formula; symmetry; system; measured; functional; result
Li2YAlSe2S2; C2; -; -; HSE06; calculated direct band gap 3.911 eV
ordered SbSI₀.₇₅Cl₀.₂₅; Cm; lattice fixed to that of Sb₄Se₄I₃Cl; -; GW (G₀W₀@r²SCAN); calculated direct band gap 1.804 eV
BiAlF₆; R-3; under 4 GPa; -; DD-r²SCANH+SOC; calculated direct band gap 8.438 eV
Sc3AlN4; I4/mmm; -; -; HSE12s; calculated direct band gap 1.578 eV
GaAl₂N₃; P-3m1; shear strain of +3.6% between the [0001] and [1-100] directions; GaAl2N3 (alloy, P63mc): band gap = 4.87 eV (film, optical transmittance and reflectance); HSE06; calculated direct band gap 5.308 eV
AgBeAs; P6₃/mmc; -; -; r²SCAN0; calculated direct band gap 2.082 eV
anatase hafnium(IV) oxide; -; -; HfO2 (phase not stated): smallest direct gap = 5.9 eV; PBEsol; calculated direct band gap 4.624 eV
Pb₄HgSSe₄; R3m; -; -; r2SCAN; calculated direct band gap 0.888 eV
selenium monosulfide (SeS); P1; (010) in-plane biaxial strain of -1.5%; -; PBEsol+D3+SOC; calculated direct band gap 1.873 eV
NaBaScWO6; F-43m; -; -; HSE06; calculated direct band gap 3.773 eV
CdZn2In2O6; R3m; -3% biaxial strain in the (11-20) plane; -; DSH; calculated direct band gap 3.092 eV
Cu₂SiS₃; Imm2; (010) in-plane biaxial strain of -2.25%; unstrained Cu2SiS3 (Cc): band gap = 2.56 eV (powder); HSE06; "calculated direct band gap 1.412 eV; ΔE vs. the undeformed cell 8.773 meV atom⁻¹; average of the two in-plane principal stresses (tension taken as positive) -3.591 GPa"